Simulation summary

2H-tungsten ditelluride by HSE06 -> theoretical least direct gap 1.36 eV
defect stannite cadmium indium telluride by HSE06 -> theoretical least direct gap 1.35 eV [experiment: CdIn2Te4 (I-4): smallest direct gap = 1.25 eV (293 K, unpolarized, optical absorption)]
AgI (silver iodide) in Fm-3m by HSE06+D3 -> theoretical least direct gap 3.69 eV, density 7.20 g/cm³ [experiment: AgI (P63mc): band gap = 2.8 eV; AgI (iodyrite, P63mc): density = 5.68 g/cm³]
monazite-type calcium sulfate by HSE06 -> theoretical least direct gap 8.21 eV